{"formula": "Rh2MgSb", "sg": "Fm-3m", "xc": "r²SCAN", "maximum atomic magnetic moment μ_max [Bohr magnetons]": 0.39, "Js [T]": 0.15, "absolute value of the spin polarization at EF [%]": 2, "energy by which FM order is favored over the best competing order [meV per magnetic atom]": 12}
{"formula": "V7Ga8ZnO24", "sg": "P-3m1", "xc": "r2SCAN+U", "remark": "the magnetic order is undecided", "maximum atomic magnetic moment μ_max [Bohr magnetons]": 1.59, "Js [T]": 0.37, "energy by which FM order is favored over the best competing order [meV per magnetic atom]": 0.0}
{"formula": "Zn2NaF6", "sg": "P-31m", "xc": "r²SCAN", "remark": "the magnetic order is undecided", "maximum atomic magnetic moment μ_max [Bohr magnetons]": 0.17, "Js [T]": 0.10}
{"formula": "In11TiMo12O48", "sg": "P1", "xc": "r2SCAN+U", "maximum atomic magnetic moment μ_max [Bohr magnetons]": 1.05, "Js [T]": 0.18, "energy by which FM order is favored over the best competing order [meV per magnetic atom]": 1}
{"formula": "PtSi7O16", "sg": "C2", "xc": "r²SCAN", "maximum atomic magnetic moment μ_max [Bohr magnetons]": 0.70, "Js [T]": 0.06}
{"formula": "AuCa16Si7O32", "sg": "Cm", "xc": "r²SCAN", "remark": "the magnetic order is undecided", "maximum atomic magnetic moment μ_max [Bohr magnetons]": 0.72, "Js [T]": 0.04, "energy by which FM order is favored over the best competing order [meV per magnetic atom]": 0.0}
{"formula": "cubic perovskite FeSrO3", "xc": "r²SCAN", "maximum atomic magnetic moment μ_max [Bohr magnetons]": 3.21, "Js [T]": 0.82, "absolute value of the spin polarization at EF [%]": 13, "energy by which FM order is favored over the best competing order [meV per magnetic atom]": 7, "lab value": "ordered moment = 2.96 μB (for Fe, at 2 K, by neutron diffraction, on a single crystal), saturation moment per atom = 0.7 μB (in a saturating field, 4 K, pulsed-field magnetization along [111])"}
{"formula": "MnPd3Cu4", "sg": "Pmm2", "xc": "r²SCAN", "remark": "the magnetic order is undecided", "maximum atomic magnetic moment μ_max [Bohr magnetons]": 4.04, "Js [T]": 0.49, "absolute value of the spin polarization at EF [%]": 9, "energy by which FM order is favored over the best competing order [meV per magnetic atom]": 4}
{"formula": "InNi2Gd2", "sg": "Cmmm", "xc": "r²SCAN", "maximum atomic magnetic moment μ_max [Bohr magnetons]": 7.09, "Js [T]": 0.00, "absolute value of the spin polarization at EF [%]": 0.00, "energy by which FM order is favored over the best competing order [meV per magnetic atom]": -6}
{"formula": "NpAs2", "sg": "P4/nmm", "xc": "r2SCAN+rVV10", "maximum atomic magnetic moment μ_max [Bohr magnetons]": 3.09, "Js [T]": 0.00, "absolute value of the spin polarization at EF [%]": 0.00, "energy by which FM order is favored over the best competing order [meV per magnetic atom]": -13, "lab value": "ordered moment = 1.45 μB (ZrSiS type, for Np)"}
{"formula": "Ru2PuCa2", "sg": "I4/mmm", "xc": "r²SCAN", "maximum atomic magnetic moment μ_max [Bohr magnetons]": 4.35, "Js [T]": 0.33, "absolute value of the spin polarization at EF [%]": 31, "energy by which FM order is favored over the best competing order [meV per magnetic atom]": 7}
{"formula": "CrCaO3", "sg": "Pnma", "xc": "r2SCAN+U+rVV10", "maximum atomic magnetic moment μ_max [Bohr magnetons]": 1.62, "Js [T]": 0.00, "energy by which FM order is favored over the best competing order [meV per magnetic atom]": -17, "lab value": "ordered moment = 1.2 μB (for Cr, at a low temperature, by neutron diffraction, on a powder)"}
{"formula": "PtCd8Hg7Te8S8", "sg": "P1", "xc": "r2SCAN+rVV10", "maximum atomic magnetic moment μ_max [Bohr magnetons]": 0.50, "Js [T]": 0.00, "energy by which FM order is favored over the best competing order [meV per magnetic atom]": -35}
{"formula": "Fe2Li3F7", "sg": "C2/c", "xc": "r2SCAN+U", "maximum atomic magnetic moment μ_max [Bohr magnetons]": 3.41, "Js [T]": 0.00, "energy by which FM order is favored over the best competing order [meV per magnetic atom]": -9}
{"formula": "Ir2CeB", "sg": "P6222", "xc": "r²SCAN", "remark": "the magnetic order is undecided", "maximum atomic magnetic moment μ_max [Bohr magnetons]": 0.40, "Js [T]": 0.07, "absolute value of the spin polarization at EF [%]": 50, "energy by which FM order is favored over the best competing order [meV per magnetic atom]": 2}
{"formula": "RhSr2O3", "sg": "Immm", "xc": "r²SCAN", "maximum atomic magnetic moment μ_max [Bohr magnetons]": 0.44, "Js [T]": 0.00, "energy by which FM order is favored over the best competing order [meV per magnetic atom]": -10}
{"formula": "spinel Fe2CdO4", "sg": "Fd-3m", "xc": "HSE", "maximum atomic magnetic moment μ_max [Bohr magnetons]": 4.06, "Js [T]": 0.00, "energy by which FM order is favored over the best competing order [meV per magnetic atom]": -10}
{"formula": "EuPd3O4", "sg": "Pm-3n", "xc": "r²SCAN", "maximum atomic magnetic moment μ_max [Bohr magnetons]": 6.39, "Js [T]": 0.76, "absolute value of the spin polarization at EF [%]": 63, "energy by which FM order is favored over the best competing order [meV per magnetic atom]": 6}
{"formula": "ZrUC2", "sg": "R-3m", "xc": "r2SCAN+rVV10", "maximum atomic magnetic moment μ_max [Bohr magnetons]": 0.74, "Js [T]": 0.00, "absolute value of the spin polarization at EF [%]": 0.00, "energy by which FM order is favored over the best competing order [meV per magnetic atom]": -11}
{"formula": "NiCo2V", "sg": "P4/mmm", "xc": "r²SCAN", "maximum atomic magnetic moment μ_max [Bohr magnetons]": 1.12, "Js [T]": 0.24, "absolute value of the spin polarization at EF [%]": 86}
{"formula": "Ni7MnAs2", "sg": "I4/mmm", "xc": "r²SCAN", "maximum atomic magnetic moment μ_max [Bohr magnetons]": 3.68, "Js [T]": 0.00, "absolute value of the spin polarization at EF [%]": 0.00, "energy by which FM order is favored over the best competing order [meV per magnetic atom]": -14}
{"formula": "CoMg4Sc2", "sg": "I4/mmm", "xc": "r²SCAN", "maximum atomic magnetic moment μ_max [Bohr magnetons]": 1.50, "Js [T]": 0.00, "absolute value of the spin polarization at EF [%]": 0.00, "energy by which FM order is favored over the best competing order [meV per magnetic atom]": -6}
{"formula": "CuSrF4", "sg": "I4/mcm", "xc": "r2SCAN+U+rVV10", "maximum atomic magnetic moment μ_max [Bohr magnetons]": 0.79, "Js [T]": 0.00, "energy by which FM order is favored over the best competing order [meV per magnetic atom]": -1}
{"formula": "Ni2Te4Br", "sg": "Cmcm", "xc": "r2SCAN+rVV10", "remark": "the magnetic order is undecided", "maximum atomic magnetic moment μ_max [Bohr magnetons]": 0.44, "Js [T]": 0.07, "absolute value of the spin polarization at EF [%]": 53, "energy by which FM order is favored over the best competing order [meV per magnetic atom]": 4}